Calculations on a neutral Li interstitial in AuAsO₄ (space group C2/c, no. 15) (36-atom supercell, elemental reference states) with GGA-PBE yield a formation energy E_f of -2.4 eV.

With HSE, we obtain for a 2D form of Bi₂PCl₂I (space group Pmn2₁, no. 31) (thickness of 2 layers) a calculated bandgap energy of 1.6 eV.

Calculations on B2 FeCo(110) surface (5.9 Å slab) with GGA-PBEsol yield a near-Fermi-level density of states (DOS, window half-width ≈ 0.2 eV) of 0.730 states/eV per atom, a spin polarisation of the electronic states near the Fermi level of -60.82 % and a largest local magnetic moment (spin contribution) of 2.833 μ_B.

Calculations on PbSnS₂(110) surface (space group P4/mmm, no. 123) (11.7 Å slab) with GGA-PBEsol yield a specific surface energy of 0.2 J m-2.

Experimentally, Y2O3 (Ia-3) has an electron affinity of 1.84 eV. With r²SCAN, we obtain for A-type Y₂O₃(0001) surface (17.7 Å slab) an electron affinity of 1.8 eV.

With GGA-PBE, we obtain for the (100) surface of Al4N3F3 (space group C2) (12.3 Å film) a specific surface energy of 1.7 J m-2.

Calculations on Ga₂ZnLi₃Na₃ (space group Cm, no. 8) with r²SCAN+D3(BJ) (remark: doubtful: it includes the strain energy of another functional's geometry) yield a formation energy of -0.1 eV atom⁻¹.

With PW91, we obtain for CdCu₂Zr(110) surface (space group Fm3̄m, no. 225) (6.8 Å slab) a near-Fermi-level density of states (DOS, window half-width ≈ 0.2 eV) of 0.863 states/eV per atom.

With DFT-LDA, we obtain for a neutral Li interstitial in HfO₂ (space group Pca2₁, no. 29) (24-atom cell, Hf-rich growth conditions) (remark: doubtful: it includes the strain energy of another functional's geometry) a formation energy E_f of 1.5 eV.

With optB88-vdW, we obtain for a neutral Rb vacancy in rock-salt RbBr (space group Fm-3m) (32-atom cell) a largest local magnetic moment (spin contribution) of 0.116 μ_B.

With GGA-PBE, we obtain for a substitutional Pb impurity at the Ga site (site 1 of 3) in Al₂Ga₃InAs₆ (space group P3m1, no. 156) (1 out of 12) (remark: doubtful) a total magnetization of the cell of 0.407 μ_B and a largest local magnetic moment (spin contribution) of 0.040 μ_B.

In the lab, bulk NaNO2 (Imm2) shows an optical gap of 3.14 eV (293.15 K, optical absorption edge). With GGA-PBE, we obtain for NaNO₂(010) surface (space group Imm2, no. 44) (5.5 Å slab) a calculated bandgap energy of 2.6 eV.

With PBE0+D3(BJ), we obtain for a substitutional As impurity at the Se site in ordered In₀.₂₅Ga₀.₇₅Se₀.₂₅S₀.₇₅ (space group P3m1, no. 156) (1 out of 4) (remark: doubtful) a calculated maximum bandgap in the neighbourhood of the Fermi energy of 1.398 eV, a total magnetization of the cell of 0.500 μ_B and a largest local magnetic moment (spin contribution) of 0.118 μ_B.

Calculations on BiSb₃Se₂Te₄(010) surface (space group Cm, no. 8) (8.4 Å slab) with r²SCAN+D4 (remark: doubtful: it includes the strain energy of another functional's geometry) yield a specific surface energy of 0.4 J m-2.

Calculations on Zn2C (space group P42/mnm) with PET-MAD-S 1.6 (machine-learned potential) yield a C44 of 87.66 GPa and a ν_VRH of 0.276.

With GGA-PBEsol, we obtain for a neutral Cu-on-Li antisite in LiAuCuIn (space group F-43m) (32-atom cell, from the pure elements) (remark: doubtful) a formation energy E_f of 0.9 eV.

Calculations on NiRu₅(100) surface (space group Pmn2₁, no. 31) (4.1 Å slab) with r²SCAN+rVV10 yield a work function φ of 4.5 eV.

With SevenNet-l3i5 (machine-learned potential), we obtain for Zr₂CO(110) surface (space group P4/mmm, no. 123) (6.9 Å slab) a specific surface energy of 1.2 J m-2.

Calculations on NaCl-type BaTe(110) surface (7.5 Å slab) with GGA-PBE yield a mean NN distance of 3.478 Å, a film thickness measured between the outermost atomic centers of 4.975 Å and a smallest interatomic separation of 3.430 Å.

Calculations on a slab cut parallel to the (112̄0) plane of CuCo (approximately 7 Å thick, with Al on the outermost Co sites) with GGA-PBEsol yield a work function φ of 4.4 eV.

Calculations on c-BAs(110) surface (5.1 Å slab) with GGA-PBE yield a mean NN distance of 2.051 Å, a film thickness measured between the outermost atomic centers of 3.796 Å and a smallest interatomic separation of 2.038 Å.

With GGA-PBEsol, we obtain for TaNb2N3 (space group P-62m) a volume per atom of 11 Å³/atom.

With HSE, we obtain for ordered Hf₀.₅Zr₀.₅Se₂(100) surface (space group I4̄m2, no. 119) (10.5 Å slab) an electron affinity of 5.1 eV.

With GGA-PBEsol, we obtain for a substitutional As impurity at the S site (site 2 of 2) in Zn₃S₂Se (space group P3m1, no. 156) (1 out of 8) (remark: doubtful: the moment doesn't fit the electron count, so bands are partly filled on this k-mesh) a calculated maximum bandgap in the neighbourhood of the Fermi energy of 1.280 eV and a calculated HOMO-LUMO gap of 0.000 eV.